When Ta<sub>2</sub>Nb<sub>2</sub>Ru intermetallic (space group I4/mmm, no. 139) is calculated with PBEsol, the volume per atom is 16.6 Å³ per atom.
When ZrTi<sub>3</sub>Ni<sub>4</sub>Ge<sub>4</sub> (zirconium titanium nickel germanide) (space group P-43m, no. 215) is calculated with PBEsol, the volume per atom is 15.1 Å³ per atom.
When arsenic (space group C2/m, no. 12) is calculated with r²SCAN, the volume per atom is 19.8 Å³ per atom. Experimentally, As (R-3m) has a volume of 21.33 Å³/atom (78 K, diffraction).
When HfNi<sub>2</sub>Ru<sub>4</sub>Zn intermetallic (space group Amm2, no. 38) is calculated with r²SCAN, the volume per atom is 13.7 Å³ per atom.
We ran r²SCAN on PuGa2 (space group Fd-3m) and found that its volume per atom is 19.5 Å³ per atom.
When VTa<sub>2</sub>NbC<sub>4</sub> (vanadium tantalum niobium carbide) (space group R3m, no. 160) is calculated with PBEsol, the volume per atom is 10.4 Å³ per atom.
We ran Stillinger-Weber (force field) on Cd<sub>8</sub>SSe<sub>4</sub>Te<sub>3</sub> (space group Cm, no. 8) and found that its volume per atom is 29.6 Å³ per atom.
When Ta<sub>4</sub>W<sub>3</sub>Mo<sub>4</sub> intermetallic (space group C2/m, no. 12) is calculated with PBEsol, the volume per atom is 16.1 Å³ per atom.
When Pt<sub>3</sub>Zn<sub>2</sub> intermetallic (space group P4/mmm, no. 123) is calculated with r²SCAN, the volume per atom is 14.4 Å³ per atom.
We ran PBEsol on LaPd<sub>4</sub>Sn<sub>2</sub> intermetallic (space group I4/mcm, no. 140) and found that its volume per atom is 19.5 Å³ per atom.
We ran r²SCAN on Sc3MnC3 (space group Cmcm) and found that its volume per atom is 13.1 Å³ per atom.
We ran r²SCAN on vanadium tetraphosphide (space group C2/c, no. 15) and found that its volume per atom is 15.7 Å³ per atom.
We ran r²SCAN on As<sub>2</sub>SSc<sub>8</sub>Se<sub>5</sub> (space group Immm, no. 71) and found that its volume per atom is 20.2 Å³ per atom.
When PdCuBr<sub>6</sub> (palladium copper bromide) (space group C2/m, no. 12) is calculated with rVV10, the volume per atom is 27.5 Å³ per atom.
When Ca<sub>2</sub>Ti<sub>3</sub>PbO<sub>10</sub> (calcium titanium lead oxide) (space group P-1, no. 2) is calculated with MACE-MPA-0+D3(BJ) (machine-learned potential), the volume per atom is 13.2 Å³ per atom.
When Ru<sub>4</sub>FeIr<sub>4</sub> intermetallic (space group I4/mmm, no. 139) is calculated with PET-OMat-S (machine-learned potential), the volume per atom is 13.8 Å³ per atom.
We ran TM on Ta<sub>6</sub>Ir<sub>5</sub>Ru<sub>3</sub>Al<sub>2</sub> intermetallic (space group I4mm, no. 107) and found that its volume per atom is 15.1 Å³ per atom.
We ran r²SCAN on SrMnNiGe<sub>2</sub> (strontium manganese nickel germanide) (space group I-4m2, no. 119) and found that its volume per atom is 18.8 Å³ per atom.
We ran SevenNet-0 (machine-learned potential) on Y3NiGa3Sn2 (space group P-62m) and found that its volume per atom is 21.5 Å³ per atom.
When AlBaGa<sub>6</sub>InSr (space group Imm2, no. 44) is calculated with PET-OMat-S (machine-learned potential), the volume per atom is 23.7 Å³ per atom.
When Nb<sub>4</sub>Ag<sub>3</sub> intermetallic (space group P6/mmm, no. 191) is calculated with LDA, the volume per atom is 17.0 Å³ per atom.
When CuGeSiTi (space group P4/nmm, no. 129) is calculated with r²SCAN, the volume per atom is 14.2 Å³ per atom.
We ran PBEsol on tin arsenide (space group P6<sub>3</sub>/mmc, no. 194) and found that its volume per atom is 23.7 Å³ per atom.
When La<sub>2</sub>Ti<sub>3</sub>MnB<sub>4</sub> (lanthanum titanium manganese boride) (space group C222, no. 21) is calculated with MACE-MPA-0 (machine-learned potential), the volume per atom is 15.7 Å³ per atom.